formula & symmetry & system & expt. & functional & remark & result \\
\hline
tetragonal BaCa₂MgO & P4/mmm & - & - & HSE06 & - & stiffness matrix element C33 61.06 GPa; stiffness matrix element C44 28.20 GPa; Poisson's ratio from the Hill-averaged bulk and shear moduli 0.234; polycrystalline longitudinal sound velocity 4.548 km/s; vt (polycrystal) 2.680 km/s; θD^el 291.2 K \\
tetragonal BeCdGe₂P₄ & I4̄ & - & - & LDA & doubtful & average electron effective mass 0.39 m_0 \\
tetragonal YC2 & I4/mmm & +1% uniaxial strain along [110] & unstrained YC2 (I4/mmm): volume = 13.95 Å³/atom (diffraction) & HSE06 & - & cell volume per atom 13.9 Å³ per atom \\
orthorhombic MgCdHgSe₃ & Imm2 & - & - & PBEsol & - & mh* (harmonic average over directions) 0.165 m_0; VRH shear modulus G 14.76 GPa; Hill Young's modulus EH 40.31 GPa; Poisson's ratio from the Hill-averaged bulk and shear moduli 0.365; polycrystalline longitudinal sound velocity 3.481 km/s \\